Ru2GeSi (P21), +4.5% uniaxial strain along [100]; MACE-MPA-0 (machine-learned potential); E_strain 12.28 meV atom⁻¹; uniaxial stress σ (positive in tension) 5.885 GPa
Bi2DyIO4 (P4/mmm); rSCAN (remark: doubtful: it includes the strain energy of another functional's geometry); enthalpy of formation -2.13 eV per atom
TiPtSi (F-43m); PBE+SOC; bulk elastic modulus 166 GPa
Mo5MnRu10B4 (P4/m); DFT-PBE; enthalpy of formation -0.15 eV per atom
GeSbScTe4, 2D sheet; DFT-r2SCAN (remark: doubtful); CBM depth below vacuum 4.49 eV
IrLiO6Sr3 (R-3c), +1% equibiaxial strain in (0001); DFT-PBE; computed VBM–CBM gap 0.00 eV
Ga4Se7Sn (Pc); DFT-r2SCAN (remark: doubtful); directional harmonic mean hole mass ⟨1/mh*⟩⁻¹ 1.678 m_0
Hg6S4SeTe (P3m1); DFT-PBEsol; isotropic shear modulus μ (Hill approximation) 13.90 GPa; isotropic Young's modulus in the Voigt–Reuss–Hill (VRH) scheme 38.39 GPa; elastic constant C11 73.44 GPa; elastic constant C12 47.86 GPa; elastic constant C13 38.81 GPa; elastic constant C33 87.73 GPa
AsBaPZn2 (P4mm); PET-MAD-S 1.6 (machine-learned potential); elastic constant C11 82.73 GPa; elastic constant C12 17.73 GPa; elastic constant C13 31.11 GPa; elastic constant C33 78.35 GPa; elastic constant C44 -28.72 GPa
niobia (I4/mmm); DFT (LDA); cell volume per atom 18.5 Å³/atom [expt.: Nb2O5 (C2/c): volume 11.91 Å³/atom (diffraction)]
HfTi2TaSi4 (Pmmm); DFT-PBEsol; cell volume per atom 15.3 Å³/atom
tantalum phosphide (P-6m2), +2.4% equibiaxial strain in (0001); DFT-PBE; DOS near EF (about ±0.2 eV) 0.176 states/eV per atom; mean Fermi velocity ⟨vF⟩ 3.977 10⁵ m/s; E_strain 16.50 meV atom⁻¹; ⟨σ∥⟩ (tension positive) 6.835 GPa
HfMoO5 (Pm); DFT-PBEsol; directional harmonic mean hole mass ⟨1/mh*⟩⁻¹ 1.954 m_0
Nb3P4Ta (P1); DFT-PBE; cell volume per atom 15.9 Å³/atom
CsF4Ga (I-4m2); DFT-PBEsol; frequency of the lowest Γ-point optical mode (negative values denote imaginary frequencies) -66.17 cm-1
GePbRh6 (P-6m2), +1.2% equibiaxial strain in (0001); SevenNet-0 (machine-learned potential); E_strain 2.707 meV atom⁻¹; ⟨σ∥⟩ (tension positive) 2.296 GPa
CHf4N3 (Cmmm), +0.75% uniaxial strain parallel to [010]; DFT-PBE; DOS near EF (about ±0.2 eV) 0.236 states/eV per atom
As6GaIn5 (Cm); DFT-PBEsol (remark: doubtful: it includes the strain energy of another functional's geometry); enthalpy of formation -0.21 eV per atom
hcp titanium, +1.5% equibiaxial strain in (0001); PET-MAD-S 1.6 (machine-learned potential); frequency of the lowest Γ-point optical mode (negative values denote imaginary frequencies) 113.3 cm-1
LaYSc2O6 (P4/mmm); DFT (LDA) (remark: doubtful: it includes the strain energy of another functional's geometry); enthalpy of formation -3.56 eV per atom
BiSbTe3 (R3m); PBE+D3(BJ); enthalpy of formation -0.17 eV per atom
S4TaW (P-6m2), -2% equibiaxial strain in (0001); rev-vdW-DF2; DOS near EF (about ±0.2 eV) 0.389 states/eV per atom; E_strain 13.75 meV atom⁻¹; ⟨σ∥⟩ (tension positive) -6.042 GPa
BiCoLa2Ni (Pbam); DFT-PBE; a-axis lattice constant 7.550 Å; length of lattice vector b 15.12 Å; c 4.174 Å
BiCuS2 (Pnma), +1.2% equibiaxial strain in (001); DFT-PBE (remark: doubtful); strain perpendicular to the (001) plane -1.162 %
tantalum digermanide (Fddd); DFT-PBEsol; crystal density 11.32 g/cc; average nearest-neighbor distance 2.626 Å; a-axis lattice constant 4.971 Å; length of lattice vector b 8.683 Å; c 8.867 Å; average distance from the Ta site to its 10 nearest neighbors 2.794 Å [expt.: TaGe2 (CrSi2 type, P6222): density 11.392 g/cm³ (X-ray density)]
Mn2Nb Laves phase; DFT-PBEsol; DOS near EF (about ±0.4 eV) 1.456 states/eV per atom
Ga2N7Sc5 (C2/m); MACE-MPA-0 (machine-learned potential); isotropic shear modulus μ (Hill approximation) 117.6 GPa; isotropic Young's modulus in the Voigt–Reuss–Hill (VRH) scheme 294.4 GPa; Poisson's ratio (Hill) 0.251; vL (polycrystal) 8.412 km/s; transverse elastic wave velocity in the polycrystal 4.850 km/s; Debye temperature ΘD from the average sound velocity 721.7 K
InGa4AlN6 (P3m1); SevenNet-l3i5 (machine-learned potential); cell volume per atom 12.2 Å³/atom
Al2Co4NbTi (Pmm2); DFT-PBEsol; enthalpy of formation -0.28 eV per atom
tetragonal BiOCl (P4/nmm); revPBE+D3(BJ); frequency of the lowest Γ-point optical mode (negative values denote imaginary frequencies) 59.09 cm-1
Hg2S7SeZn6 (P3m1); mBJ; computed VBM–CBM gap 1.96 eV
AlGaTi2 (P4/mmm), +3% uniaxial strain parallel to [110]; MACE-MPA-0 (machine-learned potential); cell volume per atom 16.1 Å³/atom